First-principles data

2H-aluminium nitride
functional: PBE+D3
remark: doubtful: it includes the strain energy of another functional's geometry
ΔEf: -1.6 eV atom⁻¹
expt.: formation enthalpy -318 kJ/mol, or -1.65 eV/atom (298 K, Kubaschewski thermochemical tables)

rock-salt strontia (001) surface, 13.0 Å thick
functional: DFT-PBE
specific surface energy: 0.5 J/m2

wurtzite cuprous chloride (112̄0) surface, 7.7 Å thick
functional: DFT-PBE
specific surface energy: 0.0 J/m2

CsCl-type GaCo (110) surface, 12.2 Å thick
functional: DFT-PBE
E_vac − EF: 4.8 eV

MgAgAs-type YAuPb (110) surface, 7.1 Å thick
functional: DFT-PBEsol
avg. NN distance rNN: 2.897 Å
slab thickness between the outermost nuclei: 5.344 Å
shortest interatomic contact: 2.825 Å

ZrTiSiGe (P21/m), (100) surface, 9.7 Å film
functional: DFT-PBEsol
E_vac − EF: 4.0 eV

KAgIn2S4 (I-4), Cl substituting for S, 25% Cl
functional: DFT-PBE
unit cell dimension c: 8.364 Å
average of the 3 shortest interatomic distances from the doping site: 2.960 Å
ΔV_atom/V_atom: -5.125 %

Zn₃Si₂GeN₆ (101̄0) surface (P31m), 14.0 Å thick
functional: DFT (LDA)
calculated minimum vertical band gap: 0.513 eV

Ba₂WTeO₈ (I4̄)
functional: revPBE
electron effective mass m*: 1.10 m₀

rhombohedral chromium(III) bromide, free-standing 2D crystal, 2L
functional: HSEsol
electron affinity: 4.6 eV

SnGe3 (P-3m1), (10-10) surface, 10.8 Å film, hydrogen-capped
functional: DFT (LDA)
electron affinity: 3.7 eV

HfSnPtSe6 (P3m1), Bi substituting for Sn, 1 in 4
functional: PBE+D3(BJ)
substitution energy: 0.8 eV

Zr₃C₂ (R3̄c)
functional: DFT-PBEsol
ΔEf: -0.7 eV atom⁻¹

Fe₃Co (010) surface (Cmmm), 5.9 Å thick
functional: DFT (LDA)
net magnetization: 2.3 μ_B/atom

Cs₃CuO (P6₃/mmc), Cl atom occupying an O lattice site (Cl(O)), 1-in-6 replacement
functional: WC
remark: doubtful
total spin magnetic moment of the cell: 0.046 μ_B
maximum spin magnetic moment on a single atom: 0.002 μ_B

ordered K₀.₅Na₀.₅AuS (Amm2)
functional: DFT-PBE
cell length a: 6.978 Å
cell parameter along the b axis: 6.033 Å
unit cell dimension c: 7.937 Å
mass density: 5.169 g/cm³
avg. NN distance rNN: 2.568 Å
mean bond length at the Na site for 4-fold coordination: 3.057 Å

ordered InSb₀.₃P₀.₁As₀.₆ (P1)
functional: DFT-PBEsol
ΔEf: -0.1 eV atom⁻¹

ordered Mg₂AsBr₀.₇₅Cl₀.₂₅ (R3̄m)
functional: DFT-PBE
remark: doubtful
directionally averaged hole effective mass (harmonic mean): 0.257 m₀

Ti₃NbN₄ (110) surface (P4/mmm), 8.6 Å thick
functional: DFT-PBEsol
E_vac − EF: 2.9 eV

NbWGe₂Si₂ (010) surface (Amm2), 4.7 Å thick
functional: DFT-PBE
calculated bandgap: 0.0 eV

niobium monoarsenide (I4₁md)
functional: PET-MAD-S 1.6+D3(BJ) (machine-learned potential)
ΔEf: -0.8 eV atom⁻¹

D03 trimanganese silicide (110) surface, 7.9 Å thick
functional: RPBE
E_vac − EF: 4.5 eV

GaAl₂PSbAs (P1)
functional: r2SCAN+rVV10
average volume per atom: 24 A^3/atom

In₅GaS₆, Ge atom occupying an In lattice site (Ge(In)) (site 2 of 3) in a sheet, 1-in-15 replacement
functional: PBE+D3
remark: doubtful: it includes the strain energy of another functional's geometry
substitution energy: 1.4 eV